Calculated properties

formula; symmetry; case; theory; result; expt.
VMn₄O₅; Immm; -; r²SCAN+U; heat of formation -2.0 eV per atom; -
InTlSr₂; Fm-3m; ISPIN = 1; r²SCAN; "crystal density 6.11 g/cm³; atomisation energy per atom 2.55 eV per atom; density of states at the Fermi level 0.482 per eV per atom"; -
CrBiO₃; Pna2₁; -; r²SCAN+U; V/N 12 Å³ per atom; CrBiO3 (C2/c): volume 11.77 Å³/atom (50 K, diffraction)
zinc-blende GeC; F-43m; -; r²SCAN; bulk modulus B_0 190 GPa; -